Computed values

In2AlGaO6 (space group Cm) by DFT (PBE) (remark: doubtful) → harmonic mean of the directional hole effective masses 3.572 m_0
HfSnS2Se2 (space group Pm), nanosheet, 2-layer slab by HSEsol (remark: doubtful) → ionization potential 6.3 eV
Hf2Ni2Al (space group P4/mbm), (100) facet, d_slab = 7.0 Å by DFT (PBE) → density of states within about 0.2 eV of the Fermi energy 0.778 states/eV per atom
GaN, (10-10) facet, d_slab = 11.2 Å by LAK (remark: doubtful: it includes the strain energy of another functional's geometry) → surface energy γ 1.8 J/m2
Ti2PtNiSi2 (space group P21/m), (010) facet, d_slab = 3.7 Å by DFT (PBEsol) → work function 4.6 eV
Ga5PAs2Sb2 (space group Imm2), (100) facet, d_slab = 4.2 Å by r2SCAN meta-GGA → theoretical bandgap 1.6 eV
SiO2 (space group Cc) by HSE06@PBE → theoretical bandgap 7.4 eV [observed: SiO2 (P3221): optical gap 8.5 eV (the onset of absorption, not the exciton's peak, at 80 K, by optical absorption, on a single crystal)]
Ag2GaAlSe4 (space group I-4), neutral aluminum-site vacancy, 32-site supercell, all Δμ = 0 relative to the elemental phases by PET-OMat-S (machine-learned potential) → energy of formation 4.0 eV
MgTe (space group P63mc), (10-10) facet, d_slab = 4.0 Å by vdW-DF-cx (remark: doubtful: it includes the strain energy of another functional's geometry) → surface energy γ 0.4 J/m2
ZnPb (space group Pm-3m), substitutional cadmium impurity at the zinc site, 1 out of 16 by AM05 → density of states within about 0.4 eV of the Fermi energy 0.456 states/eV per atom
FeSb2 (space group Pnnm), (010) facet, d_slab = 9.6 Å by r2SCAN meta-GGA (remark: doubtful) → surface energy γ 1.1 J/m2
Al2AsSb (space group C222), neutral antimony-site vacancy (site 1 of 2), 24-atom host supercell by DFT (PBEsol) → theoretical highest occupied to lowest unoccupied eigenvalue gap 0.000 eV
YNbO4 (space group P2/c), neutral Y vacancy, 24-atom cell, from the pure elements by MACE-MPA-0+D3(BJ) (machine-learned potential) → energy of formation 13.3 eV
TiGeSi (space group C2/c), (010) facet, d_slab = 12.5 Å by DFT-LDA → density of states within about 0.2 eV of the Fermi energy 0.505 states/eV per atom
hcp Pb (space group P63/mmc), (0001) surface, 8.8 Å film by DFT (PBE) (remark: doubtful: it includes the strain energy of another functional's geometry) → surface energy γ 0.4 J/m2 [observed: Pb (Fm-3m): mean surface energy 0.56 J/m² (generally measured just below melting point)]
LiAlO2 (space group P41212), (001) surface, 9.4 Å film by PW91 → EA 2.5 eV
SnGeSTe (space group Cm), (010) facet, d_slab = 4.2 Å by DFT (PBEsol) (remark: doubtful: it includes the strain energy of another functional's geometry) → surface energy γ 0.3 J/m2
Ge2Si (space group C2/m), +0.5% in-plane biaxial strain, (001)-oriented (pseudocubic {311}) by HSEsol → theoretical widest gap in the density of states around EF 1.153 eV, theoretical highest occupied to lowest unoccupied eigenvalue gap 1.153 eV
GeSi5 (space group P3m1) by PET-OMAD-S (machine-learned potential) → V/N 20 Å^3/atom
In2Ga3AlAs6 (space group C2) by rSCAN (remark: doubtful: it includes the strain energy of another functional's geometry) → ΔHf -0.4 eV/atom
Sn2CSi5 (space group Cmm2), neutral Sn vacancy, 32-atom cell, from the pure elements by DFT (PBE) (remark: doubtful: it includes the strain energy of another functional's geometry) → energy of formation 0.8 eV
Al2CO (space group P-6m2), (11-20) facet, d_slab = 6.9 Å by DFT (PBEsol) → EA 3.0 eV
NiFe (space group R-3m), (11-20) facet, d_slab = 6.2 Å by DFT (PBEsol) → average nearest-neighbour interatomic distance 2.404 Å, film thickness measured between the outermost atomic centers 4.913 Å, shortest interatomic distance 2.360 Å
MgZn2Se3 (space group Imm2), (010) facet, d_slab = 6.1 Å by MACE-MPA-0 (machine-learned potential) → surface energy γ 0.3 J/m2